{"compound": "SnZr2O6", "space_group": "C2", "method": "DFT (LDA)", "me* [mₑ]": 0.87}
{"compound": "MoWS2Se2", "space_group": "P-6m2", "method": "DFT-PBE", "me* [mₑ]": 0.50}
{"compound": "corundum-type In2O3", "space_group": "R-3c", "method": "mBJ", "me* [mₑ]": 0.28, "experiment": "In2O3 (Ia-3): electron mass 0.3 m_e (crystalline)"}
{"compound": "InGa2AlO6", "space_group": "Cm", "system": "+3% uniaxial strain along [010]", "method": "DFT-r2SCAN", "me* [mₑ]": 0.28}
{"compound": "Pb3LaTa3O12", "space_group": "R3m", "system": "+2% uniaxial strain along [0001]", "method": "DFT-PBEsol", "remark": "doubtful", "me* [mₑ]": 0.79}
{"compound": "GaAs", "method": "PW91", "me* [mₑ]": 0.03, "experiment": "electron mass 0.067 m_e (zinc blende, literature value)"}
{"compound": "ordered GaSe0.5S0.5", "space_group": "P-6m2", "system": "-1.2% biaxial strain in the (0001) plane", "method": "GLLB-SC", "me* [mₑ]": 0.60}
{"compound": "ordered Ga0.75Al0.25P", "space_group": "R3m", "system": "at 6 GPa", "method": "DFT-PBE", "me* [mₑ]": 0.40}
{"compound": "Pb2ZrTiO6", "space_group": "Pmm2", "method": "DFT-PBE", "remark": "doubtful", "me* [mₑ]": 0.33}
{"compound": "Mg6S2Se3Te", "space_group": "P3m1", "method": "DFT-r2SCAN", "me* [mₑ]": 0.24}
{"compound": "Li2NbSbO6", "space_group": "R3", "system": "on the lattice of Li2NbBiO6", "method": "DFT-PBE", "remark": "doubtful", "me* [mₑ]": 0.81}
{"compound": "Na2Li2OTe", "space_group": "R3m", "method": "DFT-PBEsol", "me* [mₑ]": 0.26}
{"compound": "SnGeBi4Te8", "system": "two-dimensional (2D) nanosheet, +1.2% biaxial strain in its plane", "method": "DFT-r2SCAN", "me* [mₑ]": 0.12}
{"compound": "Mg2CdZnO4", "space_group": "Pm", "system": "+1.6% biaxial strain in the (001) plane", "method": "revPBE+D3(BJ)", "me* [mₑ]": 0.25}
{"compound": "Ta3NbO10", "space_group": "Pm", "system": "+3% shear strain between [100] and [001]", "method": "DFT-PBE", "remark": "doubtful: the differences between the cells may be largely numerical noise or rounding", "me* [mₑ]": 0.65}
{"compound": "Mg2CdHgTe4", "space_group": "Cm", "method": "DFT-PBE", "me* [mₑ]": 0.10}